DFT results

r2SCAN predicts that Al-site Pb (PbAl) (site 3 of 7) in GaAl7P4As4 in Cm (7.14% Pb) has a calculated width of the largest electronic gap close to E_F of 0.913 eV and a calculated gap between the highest occupied and lowest unoccupied levels of 0.000 eV.

HSE06 gives Ga-site Hg (HgGa) in orthorhombic LaGaO3 (1 in 8) a calculated width of the largest electronic gap close to E_F of 2.943 eV, a calculated gap between the highest occupied and lowest unoccupied levels of 1.198 eV, a net spin magnetic moment per cell of 1 μ_B and a largest single-site spin moment (m_max) of 0.265 μ_B. As measured, undoped LaGaO3 (Pnma) has a band gap of 4.4 eV.

HSE06 predicts that Si substituting for Li (site 3 of 3) in Li7TaO6 in R3 (3.57% Si) has a calculated width of the largest electronic gap close to E_F of 2.509 eV, a calculated gap between the highest occupied and lowest unoccupied levels of 1.820 eV and a net spin magnetic moment per cell of 1 μ_B.

HSE06 predicts that a neutral Mg monovacancy (VMg) (site 3 of 3) in Mg3S2Se in Cc (48-atom cell) has a calculated width of the largest electronic gap close to E_F of 2.576 eV, a calculated gap between the highest occupied and lowest unoccupied levels of 0.793 eV, a net spin magnetic moment per cell of 2 μ_B and a largest single-site spin moment (m_max) of 0.596 μ_B.

PBEsol gives Cd substituting for In (4-fold site) in a sheet of ZnIn2S4 (1 in 8) (remark: doubtful: the moment doesn't fit the electron count, so bands are partly filled on this k-mesh) a calculated width of the largest electronic gap close to E_F of 0.904 eV and a calculated gap between the highest occupied and lowest unoccupied levels of 0.000 eV.

B3LYP predicts that F-site Br (BrF) in SrHF in P4/nmm (1 in 8) has a calculated width of the largest electronic gap close to E_F of 4.378 eV and a calculated gap between the highest occupied and lowest unoccupied levels of 4.378 eV.

B1WC gives Mn substituting for Bi in Bi2Sb2SeTe5 in C2/m (1 in 6) (remark: doubtful: the moment doesn't fit the electron count, so bands are partly filled on this k-mesh) a calculated width of the largest electronic gap close to E_F of 0.573 eV, a calculated gap between the highest occupied and lowest unoccupied levels of 0.000 eV, a net spin magnetic moment per cell of 4.481 μ_B and a largest single-site spin moment (m_max) of 4.310 μ_B.

HSE06 predicts that a neutral Si vacancy in CdSnSiO5 in C2/c (48-atom cell) has a calculated width of the largest electronic gap close to E_F of 1.282 eV, a calculated gap between the highest occupied and lowest unoccupied levels of 0.866 eV, a net spin magnetic moment per cell of 2 μ_B and a largest single-site spin moment (m_max) of 0.442 μ_B.

HISS gives a neutral Se-on-S antisite defect (SeS) in ordered Cs2S0.5Se0.5 in R-3m (24-atom cell) a calculated width of the largest electronic gap close to E_F of 3.011 eV and a calculated gap between the highest occupied and lowest unoccupied levels of 3.011 eV.

rVV10 predicts that a neutral Sb monovacancy (VSb) in GeBi2Sb2Te7 in P-3m1 (36-atom cell) has a calculated width of the largest electronic gap close to E_F of 0.425 eV and a calculated gap between the highest occupied and lowest unoccupied levels of 0.000 eV.

rVV10 predicts that Ge-site Pt (PtGe) in α-GeSe (12.5% Pt) has a calculated width of the largest electronic gap close to E_F of 0.320 eV and a calculated gap between the highest occupied and lowest unoccupied levels of 0.320 eV. Measurements on undoped GeSe (Pnma) find a band gap of 1.2 eV (optical).

PBEsol gives K3FeO2 in P41212 (remark: doubtful) a calculated width of the largest electronic gap close to E_F of 0.691 eV and a calculated gap between the highest occupied and lowest unoccupied levels of 0.691 eV.

rev-vdW-DF2 predicts that Te substituting for Se in Zr3S4Se2 in P-3m1 (1 in 14) has a calculated width of the largest electronic gap close to E_F of 0.385 eV and a calculated gap between the highest occupied and lowest unoccupied levels of 0.385 eV.

mTASK predicts that RbC in Pnma has a calculated width of the largest electronic gap close to E_F of 5.871 eV and a calculated gap between the highest occupied and lowest unoccupied levels of 5.871 eV.

HSE06 predicts that Zn-site Mo (MoZn) in kesterite Cu2ZnSnS4 (1 in 4) (remark: doubtful: a missing or small moment may come from starting with too little spin, or none) has a calculated width of the largest electronic gap close to E_F of 0.476 eV, a calculated gap between the highest occupied and lowest unoccupied levels of 0.446 eV, a net spin magnetic moment per cell of 0.001 μ_B and a largest single-site spin moment (m_max) of 0.019 μ_B.

HSE06 gives a neutral Ge monovacancy (VGe) in ordered Sn0.25Ge0.75Te in R3m (32-atom cell) a calculated width of the largest electronic gap close to E_F of 0.442 eV and a calculated gap between the highest occupied and lowest unoccupied levels of 0.000 eV.

HSE06 predicts that Te-site Bi (BiTe) (next to 1 Cd and 3 Zn) in MgCdZn2Te4 in R3m (1 in 16) (remark: doubtful: the run may have ended in a false, metastable or unconverged electronic or spin state) has a calculated width of the largest electronic gap close to E_F of 1.400 eV, a net spin magnetic moment per cell of 0.000 μ_B and a largest single-site spin moment (m_max) of 0.000 μ_B.

HSE06+D3(BJ) gives HfSSe in P1 a calculated width of the largest electronic gap close to E_F of 1.426 eV and a calculated gap between the highest occupied and lowest unoccupied levels of 1.426 eV.

CAM-B3LYP gives a neutral O interstitial (O_{i}) in BiVO4 in Pnna (48-atom cell) a calculated width of the largest electronic gap close to E_F of 5.834 eV and a calculated gap between the highest occupied and lowest unoccupied levels of 5.834 eV.

LDA gives TlGe3SbTe5 in Cm a calculated width of the largest electronic gap close to E_F of 0.386 eV and a calculated gap between the highest occupied and lowest unoccupied levels of 0.386 eV.

r2SCAN0 gives Ga-site Sn (SnGa) in BaSrGa4O8 in Imm2 (1 in 8) a calculated width of the largest electronic gap close to E_F of 2.817 eV, a calculated gap between the highest occupied and lowest unoccupied levels of 2.139 eV, a net spin magnetic moment per cell of 1 μ_B and a largest single-site spin moment (m_max) of 0.160 μ_B.

PBEsol gives neutral H at an interstitial site (H_{i}) in ScAl5N6 in P-4m2 (48-atom cell) a calculated width of the largest electronic gap close to E_F of 2.389 eV and a calculated gap between the highest occupied and lowest unoccupied levels of 0.000 eV.

r2SCAN+D3(BJ) gives scheelite-type SrMoO4 a calculated width of the largest electronic gap close to E_F of 4.159 eV and a calculated gap between the highest occupied and lowest unoccupied levels of 4.159 eV.

HSE06+SOC gives MgScAlO4 in Imma a calculated width of the largest electronic gap close to E_F of 5.537 eV and a calculated gap between the highest occupied and lowest unoccupied levels of 5.537 eV.